Computed values

K2CsAsO4 (#121), under 5 GPa by r2SCAN meta-GGA => change in volume -10.38 %
BAs (boron monoarsenide) (#194) by r2SCAN+SOC => density of states within about 0.2 eV of the Fermi level 0.301 states/eV per atom, mean Fermi velocity 11.73 10⁵ m/s
NbIr3 (Pm-3m), +3% uniaxial strain along [110] by HSE06 hybrid DFT => volume 14.9 Å³ per atom [measured: unstrained NbIr3 (Pm-3m): volume 14.75 Å³/atom (diffraction)]
PtCs2H4 (#139) by DFT (PBEsol) => static permittivity 6.3